Calculated properties

- ZrTe$_2$ in No. 164, on the lattice of TiTe2: PBE+D3(BJ) calculated E$_g$ 0.00 eV
- AgCu$_5$Sn$_2$ in No. 6, +1% biaxial strain in the (100) plane: MACE-MPA-0 (machine-learned potential) ΔE vs. the undeformed cell 1.195 meV/atom, half-trace of the in-plane stress tensor (compression negative) 1.250 GPa
- cubic SnP: r²SCAN N(E) within ~0.2 eV of E$_F$ 0.304 states/eV per atom, Fermi-surface average of v$_F$ 14.34 10⁵ m/s
- V in No. 229: GGA-PBEsol unit cell dimension a 2.960 angstrom, calculated density 6.525 g/cm³, average nearest-neighbour interatomic distance 2.563 angstrom, shortest center-to-vertex distance in the V coordination polyhedron 2.563 angstrom, longest V bond length in the first coordination shell 2.563 angstrom [observed: a = 3.024 Å (bcc, 298 K, average of selected determinations), density = 6.1 g/cm³ (293 K)]
- InAl in Cmmm: r²SCAN calculated E$_g$ 0.00 eV
- RuAl in No. 187, on the lattice of CoAl: PET-OMat-S (machine-learned potential) (remark: without LO-TO splitting) ω$_{max}$(Γ) 481 cm^-1
- Nb$_2$W$_5$ in No. 12, +2% uniaxial strain along [100]: r²SCAN calculated E$_g$ 0.00 eV
- La$_2$GaAlO$_6$ in No. 123: DFT-LDA m$_e$* 0.54 m_0
- half-Heusler LuPtBi in No. 216: GGA-PBEsol unit cell dimension a 6.578 angstrom, calculated density 13.51 g/cm³, average nearest-neighbour interatomic distance 2.848 angstrom [observed: a = 6.586 Å (295 K, powder X-ray diffraction refinement)]
- Al$_3$P$_2$As in No. 156, on the lattice of Ga3P2As: r²SCAN average nearest-neighbour interatomic distance 2.376 angstrom, ⟨d⟩ from the Al site to its 4 NNs 2.392 angstrom
- orthorhombic BaF$_2$ in No. 62: r²SCAN (remark: without LO-TO splitting) ω$_{max}$(Γ) 337 cm^-1 [observed: BaF2 (fluorite, Fm-3m): highest zone-centre phonon = 240.9 cm⁻¹ (single crystal, 300 K, Raman spectroscopy)]
- GdZnPO in No. 166: GGA-PBEsol unit cell dimension a 3.881 angstrom, c-axis lattice parameter 30.18 angstrom, calculated density 6.824 g/cm³, average nearest-neighbour interatomic distance 2.320 angstrom, shortest center-to-vertex distance in the P coordination polyhedron 2.363 angstrom, longest P bond length in the first coordination shell 2.520 angstrom [observed: a = 3.918, c = 30.531 Å (single crystal, 300 K, single-crystal X-ray diffraction)]
- CsCl-type AgLa, +2% biaxial strain in the (001) plane, other dimensions held: GGA-PBE (remark: without LO-TO splitting) ω$_{max}$(Γ) 85 cm^-1
- HfZrMoN3 in P3m1: SevenNet-0 (machine-learned potential) arithmetic mean of the Voigt and Reuss shear moduli 13.75 GPa, VRH-averaged elastic modulus E 40.38 GPa, elastic constant C$_{11}$ 274.9 GPa, elastic constant C$_{12}$ 242.0 GPa, elastic constant C$_{13}$ 166.0 GPa, elastic constant C$_{33}$ 233.7 GPa
- PtSn$_4$ in No. 68: DFT-LDA average volume per atom 22.8 A^3/atom [observed: volume = 23.39 Å³/atom (diffraction)]
- GeSi$_2$O$_6$ in No. 5: PET-OMat-S (machine-learned potential) wavenumber of the lowest-lying optical phonon at the Brillouin zone centre (negative if imaginary) 119.4 cm^-1
- B2AsP in R3m: r²SCAN unit cell dimension a 3.296 angstrom, c-axis lattice parameter 32.30 angstrom, calculated density 4.180 g/cm³, average nearest-neighbour interatomic distance 1.991 angstrom
- zinc-blende InP in F-43m, +1% biaxial strain in the (001) plane: DFT-LDA ΔE vs. the undeformed cell 1.429 meV/atom, half-trace of the in-plane stress tensor (compression negative) 0.911 GPa
- Pb$_2$AlNbO$_6$ in No. 123, +3% uniaxial strain along [110]: DFT-LDA calculated minimum vertical band gap 0.807 eV
- ZrTaSi$_2$ in No. 47: GGA-PBEsol average volume per atom 16.4 A^3/atom
- Mg4Hg4S5Se3 in R3m: GGA-PBEsol average volume per atom 25.3 A^3/atom
- BaSrNBr in No. 160, -1.2% uniaxial strain along [0001]: GGA-PBEsol calculated minimum vertical band gap 1.446 eV
- CdCo$_2$O$_3$ in No. 12, +2% biaxial strain in the (001) plane, other dimensions held: PET-OMat-S (machine-learned potential) (remark: doubtful) ΔE vs. the undeformed cell 8.883 meV/atom, half-trace of the in-plane stress tensor (compression negative) 6.171 GPa
- MoSTe in R3m, +1% uniaxial strain along [1-100]: PET-OMat-S+D3(BJ) (machine-learned potential) average volume per atom 20.2 A^3/atom